{"compound": "intermetallic Nb3V3Fe2", "space_group": "R3m", "system": "in the Nb3V3Ru2 lattice", "method": "vdW-DF-cx", "N(E) within ~0.2 eV of E_F [states/eV per atom]": 0.900}
{"compound": "B2 MnPd", "space_group": "Pm-3m", "system": "+1% biaxial strain in the (001) plane", "method": "PBEsol", "V/N [Å³ per atom]": 14.0, "measured": "unstrained MnPd (Pm-3m): volume 15.63 Å³/atom (diffraction)"}
{"compound": "α-Si3N4", "system": "(10-10) in-plane biaxial strain of -1.5%, no out-of-plane cell relaxation", "method": "SevenNet-0 (machine-learned potential)", "ΔE vs. the undeformed cell [meV/atom]": 8.254, "half-trace of the in-plane stress tensor (compression negative) [GPa]": -8.491}
{"compound": "CuGaS2", "space_group": "P4/mmm", "method": "PBEsol", "Debye temperature from elastic wave velocities [K]": 411.8, "measured": "CuGaS2 (I-42d): Debye temperature 356 K (T to 0 K limit)"}
{"compound": "Cd2ZnS2Se", "space_group": "Imm2", "system": "-3.6% uniaxial strain along [010], other dimensions held", "method": "GLLB-SC", "calculated electronic band gap [eV]": 2.32}
{"compound": "Ag2FI", "space_group": "R-3m", "method": "PET-MAD-S 1.6 (machine-learned potential)", "remark": "doubtful: it relaxed to a cell whose proportions differ from the given one's by over 8%", "frequency of the lowest Γ-point optical mode (negative values denote imaginary frequencies) [cm-1]": 54.94}
{"compound": "Mo4S7Se", "space_group": "P3m1", "system": "-1% biaxial strain in the (0001) plane", "method": "PBE+D3(BJ)", "unit cell dimension a [angstrom]": 3.132, "unit cell dimension c [angstrom]": 24.38, "ρ [g/cm³]": 5.512, "mean NN distance [angstrom]": 2.404, "minimum first-shell coordination distance d_min of Mo [angstrom]": 2.388, "longest Mo–neighbour distance in the first coordination sphere [angstrom]": 2.509}
{"compound": "tetradymite-type Sb2SeTe2", "system": "+2.25% uniaxial deformation along [11-20], cell otherwise fixed", "method": "rev-vdW-DF2", "ΔE vs. the undeformed cell [meV/atom]": 3.664, "uniaxial normal stress (compression negative) [GPa]": 1.668}
{"compound": "hcp Cu", "space_group": "P63/mmc", "system": "+1.6% biaxial strain in the (0001) plane", "method": "PBEsol", "ε_⊥ (normal to the (0001) plane) [%]": -1.056}
{"compound": "lead cadmium selenide (PbCdSe2)", "space_group": "R-3m", "method": "LDA", "formation energy [eV/atom]": -0.53}
{"compound": "Ag2NiSn", "space_group": "F-43m", "method": "PBEsol", "formation energy [eV/atom]": 0.02}
{"compound": "layered hexagonal AlN", "system": "(10-10) in-plane biaxial strain of +1.5%, no out-of-plane cell relaxation", "method": "r2SCAN", "static k value": 37.6, "measured": "unstrained AlN (wurtzite, P63mc): static permittivity 9 (at 1 MHz)"}
{"compound": "intermetallic Zr2CoAuSn2", "space_group": "R3m", "method": "PBEsol", "C13 [GPa]": 86.68, "C33 [GPa]": 225.8, "C44 [GPa]": 71.49, "Poisson's ratio (Voigt–Reuss–Hill average)": 0.286, "longitudinal wave velocity of the polycrystalline aggregate [km/s]": 4.884, "transverse wave speed c_T in a polycrystalline solid [km/s]": 2.672}
{"compound": "SnSiO4", "space_group": "R-3m", "method": "PBE", "ρ [g/cm³]": 2.611, "mean NN distance [angstrom]": 1.741, "unit cell dimension a [angstrom]": 5.581, "unit cell dimension c [angstrom]": 29.82, "mean bond length between the Sn site and its 4 nearest neighbours [angstrom]": 1.889}
{"compound": "scandium indium nitride (ScInN2)", "space_group": "P2/m", "method": "PBE", "remark": "doubtful: it includes the strain energy of another functional's geometry", "formation energy [eV/atom]": -0.76}
{"compound": "Mg4SiGe3", "space_group": "Amm2", "method": "PET-OMat-S (machine-learned potential)", "frequency of the lowest Γ-point optical mode (negative values denote imaginary frequencies) [cm-1]": 36.82}
{"compound": "SnZrS2Te2", "system": "sheet, -0.75% biaxial strain in its plane", "method": "PBE", "calculated electronic band gap [eV]": 0.00}
{"compound": "CsCl-type NiAl", "system": "at a pressure of 4.5 GPa", "method": "r2SCAN", "remark": "without LO-TO splitting", "ω_max(Γ) [cm-1]": 324}
{"compound": "indium scandium oxide (InScO3)", "space_group": "C2/m", "method": "SevenNet-l3i5 (machine-learned potential)", "frequency of the lowest Γ-point optical mode (negative values denote imaginary frequencies) [cm-1]": 47.92}
{"compound": "intermetallic ZrPd4AuZn2", "space_group": "R-3m", "system": "at a pressure of 10 GPa", "method": "SevenNet-l3i5 (machine-learned potential)", "V/N [Å³ per atom]": 15.3}
{"compound": "K2NiF4-type Ba2SnO4", "system": "(110) in-plane biaxial strain of +1.5%", "method": "MACE-MPA-0 (machine-learned potential)", "ΔE vs. the undeformed cell [meV/atom]": 4.554, "half-trace of the in-plane stress tensor (compression negative) [GPa]": 2.753}
{"compound": "rock salt RbH", "method": "MACE-MPA-0 (machine-learned potential)", "modulus of rigidity (Hill average) [GPa]": 9.83, "VRH-averaged elastic modulus E [GPa]": 24.70, "C11 [GPa]": 33.25, "C12 [GPa]": 8.72, "C44 [GPa]": 8.47}
{"compound": "WSiC2", "space_group": "P-4m2", "method": "rVV10", "total density of states (TDOS) at E_F [states/eV per atom]": 0.702, "⟨v_F⟩ [10⁵ m/s]": 4.024}
{"compound": "lanthanum yttrium oxide (LaYO3)", "space_group": "P3m1", "method": "B3LYP", "calculated electronic band gap [eV]": 5.95}
{"compound": "Mo2SSe3", "system": "isolated sheet, biaxially strained in plane by +0.75%", "method": "Stillinger-Weber (force field)", "ΔE vs. the undeformed cell [meV/atom]": 1.388, "average in-plane stress (tensile positive) [N/m]": 0.948}
{"compound": "TeBr2", "space_group": "P42/mnm", "system": "at a pressure of 2 GPa", "method": "r²SCAN+D3(BJ)", "unit cell dimension a [angstrom]": 7.655, "unit cell dimension c [angstrom]": 3.732, "ρ [g/cm³]": 4.365, "mean NN distance [angstrom]": 2.765, "minimum first-shell coordination distance d_min of Te [angstrom]": 2.765, "longest Te–neighbour distance in the first coordination sphere [angstrom]": 2.765, "measured": "TeBr2 (phase not stated) at ambient pressure: density 5.24 g/cm³"}
{"compound": "Ge3Si", "space_group": "R3m", "method": "PET-OMAD-S (machine-learned potential)", "remark": "without LO-TO splitting", "ω_max(Γ) [cm-1]": 387}
{"compound": "Ru4Ge3Si", "space_group": "R3", "system": "(0001) in-plane biaxial strain of -2.25%, no out-of-plane cell relaxation", "method": "HSE06@PBE", "remark": "doubtful: the k-points may have missed a band edge, or a crossing of bands", "calculated minimum direct band gap [eV]": 0.486}
{"compound": "B3PAs2", "space_group": "Imm2", "system": "(100) in-plane biaxial strain of +2.4%", "method": "PBEsol+D3(BJ)", "calculated electronic band gap [eV]": 0.78}
{"compound": "hexagonal diamond Sn", "method": "PBE", "remark": "without LO-TO splitting", "ω_max(Γ) [cm-1]": 182, "measured": "Sn (beta-Sn, body-centred tetragonal, I41/amd): highest zone-centre phonon 125.1 cm⁻¹ (300 K, Raman scattering)"}
{"compound": "NbTiCr2N2", "space_group": "P4mm", "method": "PBE", "remark": "doubtful: the average over energy may be far from the value at the Fermi level itself, and can even change the other way", "N(E) within ~0.2 eV of E_F [states/eV per atom]": 0.408}
{"compound": "magnesium zinc oxide (MgZn3O4)", "space_group": "Pm", "system": "(010) in-plane biaxial strain of +0.75%", "method": "PBEsol", "electron effective mass [m_e]": 0.19}